Simulation summary

When TiBaO3 (P4mm) is measured, the highest zone-centre phonon is 515 cm⁻¹ (single crystal, Raman). PBEsol predicts that cubic TiBaO3 (remark: without LO-TO splitting) has an ω_max(Γ) of 467 1/cm.